(201) orthorhombic Co1 Mn1 Si3 surface (space group #60), no spin by r²SCAN -> surface energy σ 2.31 J/m²
rhombohedral Cd2 S1 Se1 (space group #160) by r²SCAN -> enthalpy of formation -0.78 eV atom⁻¹
rhombohedral Cs1 K1 Sb1 (space group #166) by r²SCAN -> electronic dielectric permittivity ε_el (r2SCAN meta-GGA) 6.25
orthorhombic Ga1 Ge1 N3 Zn1 (space group #33) by HSE06 -> theoretical smallest direct gap 3.17 eV, theoretical energy gap including spin-orbit interaction 3.17 eV, density 6.08 g/cm³, signed distance to the hull of all other phases (positive above) 4 meV/atom; vs observed: Ga1 Ge1 N3 Zn1 (alloy, P63mc): band gap 3.03 eV (diffuse reflectance)
monoclinic In3 S4 (space group #12) by r²SCAN -> density 4.92 g/cm³, signed distance to the hull of all other phases (positive above) 51 meV/atom, crystal binding energy relative to isolated atoms 3.40 eV atom⁻¹, DOS at E_F 0.17 per eV per atom
MgRhIn (space group P-62m) by r²SCAN -> bulk modulus 105 GPa
trigonal Al2 O11 Ta6 (space group #164) by r²SCAN, at 300 K with vibrations -> V(300 K) from r2SCAN with phonon contributions 11.75 Å³/atom
RbNaAl2Bi2Sb6 (space group Pmn21) by r²SCAN+rVV10 -> bulk modulus 26 GPa
TaSbO5 (space group Cc), temperature: 300 by HSE06 -> BTE-calculated κ_latt in the direction of easiest heat flow at 300 K (DFT-HSE06) 17.96 W/m-K, mean lattice contribution to the thermal conductivity at 300 K with all elements monoisotopic (Boltzmann equation, HSE06) 13.81 W/m-K, relative contribution of four-phonon processes to the scattering of heat-carrying modes at 300 K, from the Boltzmann transport equation with HSE06 3.0 %, Λ_50 at 300 K (phonon BTE, HSE06) 79.4 nm, lattice thermal conductivity along the a axis at 300 K from the Boltzmann transport equation with HSE06 10.02 W/m-K, HSE06-BTE κ_l ∥ b at 300 K 14.16 W/m-K
Cd2GeTe2Se (space group R3m) by r²SCAN+rVV10 -> G 17 GPa, E-modulus 44 GPa
orthorhombic Al1 B2 Cr1 V1 (space group #63) by PBEsol -> electron-phonon resistivity at 300 K 26.9 μΩ-cm
cubic Cd4 Hg4 Po1 Te7 (space group #216) by r²SCAN+rVV10 -> density 6.97 g/cm³, signed distance to the hull of all other phases (positive above) 18 meV/atom, crystal binding energy relative to isolated atoms 2.07 eV atom⁻¹
Y3Ta3NiOsIr4Sb6 (space group Pmm2) by Meep, on r²SCAN with the gap of HSE06 -> polarization extinction ratio (PER) of the wire grid at 365 nm 54.4 dB, transmission of the wire grid at 365 nm 59 %
delafossite LaCuO2 (space group #166), temperature: 300 by Boltzmann equation in the hybrid HSE06 -> Tr(κ_ph)/3 at 300 K at the HSE06 level 18.2 W/m-K, smallest principal value of the HSE06 BTE lattice thermal conductivity tensor at 300 K 14.56 W/m-K, lattice thermal conductivity anisotropy ratio κ_max/κ_min at 300 K (BTE, HSE06) 1.75, average fractional linewidth Γ/ω at T = 300 K from the HSE06 phonon BTE 2.61 %, ratio of coherences' conductivity κ_C to total lattice thermal conductivity at 300 K (Boltzmann equation, HSE06) 0.89 %
cubic As1 Fe17 Ga6 Sc6 (space group #225) by r²SCAN -> V/N 14.7 Å³/atom
GeSeS (space group Pmm2) by r²SCAN+rVV10 -> V/N 24.3 Å³/atom
triclinic K4 S2 Se1 Zn1 (space group #2) by HSE06 -> theoretical smallest direct gap 2.75 eV, density 2.38 g/cm³, signed distance to the hull of all other phases (positive above) 52 meV/atom
Mg2HgTe3 (space group P31), temperature: 300 by Boltzmann equation in r²SCAN -> BTE-calculated mean phonon thermal conductivity κ_ph at 300 K using the r²SCAN functional 1.25 W/m-K, lowest directional κ_L at 300 K (r2SCAN, phonon BTE) 1.24 W/m-K, max/min LTC anisotropy at 300 K (DFT-r2SCAN + BTE) 1.01, average relative linewidth ⟨Γ/ω⟩ at 300 K from the r2SCAN phonon Boltzmann equation 2.60 %
B3 magnesium telluride by r²SCAN+rVV10 with the gap of HSE06, with independent particles -> imaginary part of the film's refractive index at 193 nm 1.89, refractive index n of the film at 193 nm 2.20
orthorhombic N6 Nb2 Sc3 Zr1 (space group #63) by r²SCAN -> enthalpy of formation -1.91 eV atom⁻¹
orthorhombic N8 Si4 V1 W1 (space group #51) by r²SCAN -> maximum local magnetic moment 0.57 μ_B, μ_0M_s 0.00 T, energy of the lowest non-ferromagnetic order relative to the ferromagnetic state -10 meV per magnetic atom
tetragonal Br4 Cd1 Te1 Zn2 (space group #119) by r²SCAN -> theoretical energy gap 2.16 eV
hexagonal Mg2 O8 W3 (space group #186) by HSE06 -> theoretical smallest direct gap 3.09 eV, theoretical energy gap including spin-orbit interaction 2.96 eV
(001) orthorhombic Ag3 Mg1 Sc4 surface (space group #47) by r²SCAN -> surface energy σ 1.20 J/m²
argutite (germanium oxide), temperature: 300, grain: 20 by r²SCAN -> lattice thermal conductivity along the most conductive direction at 300 K (BTE, r2SCAN) 62.23 W/m-K, average LTC at 300 K excluding isotope scattering, from r2SCAN Boltzmann transport calculations 49.32 W/m-K, r2SCAN BTE 4ph share of heat-carrying phonon scattering at T = 300 K 2.5 %, cutoff MFP giving half of the total lattice thermal conductivity at 300 K by the BTE with the r2SCAN meta-GGA 61.9 nm, r2SCAN-BTE κ_l ∥ a at 300 K 38.99 W/m-K, phonon thermal conductivity along b at 300 K from r²SCAN Boltzmann transport calculations 38.99 W/m-K; vs observed: GeO2 (P42/mnm): thermal conductivity 52.9 W/(m K) (film, 1100 nm, along c, 300 K, time-domain thermoreflectance)
HP-bismuth trioxide by DD-RSH-CAM with spin-orbit coupling -> theoretical energy gap 2.86 eV; vs observed: Bi2O3 (phase not stated): band gap 2.8 eV (300 K, direct)
trigonal La4 O24 Pb4 Ti7 (space group #147) by r²SCANh -> magnetization M 0.00 μB per atom
orthorhombic Au2 Zn3 (space group #43), start: r²SCAN by G0W0 from r²SCAN -> G0W0 electron lifetime at 2 eV 15.5 fs, electron IMFP at 2 eV (G0W0) 16.8 nm, quasihole lifetime at 2 eV from one-shot GW 19.8 fs, inelastic mean free path (IMFP) of 2 eV holes from G₀W₀ 18.9 nm, electron IMFP at 5 eV (G0W0) 4.0 nm
orthorhombic Cu1 Nd3 O1 (space group #63) by r²SCAN (remark: 4f moments left out) -> maximum local magnetic moment 0.03 μ_B, μ_0M_s 0.03 T, magnitude of the spin polarization at the Fermi level 2 %
rhombohedral Ag3 Li1 S8 Sc4 (space group #166) by HSE06 -> theoretical smallest direct gap 2.64 eV
tetragonal As1 Bi4 Mg5 Se15 Y15 (space group #123) by r²SCAN+rVV10 -> V/N 25.2 Å³/atom
rhombohedral Bi1 K1 Te2 (space group #166), temperature: 600, bands: hse06, carriers: holes, doping: 19 by phonons at Γ and the response to a field (r²SCAN+rVV10) -> static dielectric constant ε_s (AMSET input) 32.0, effective POP energy 17 meV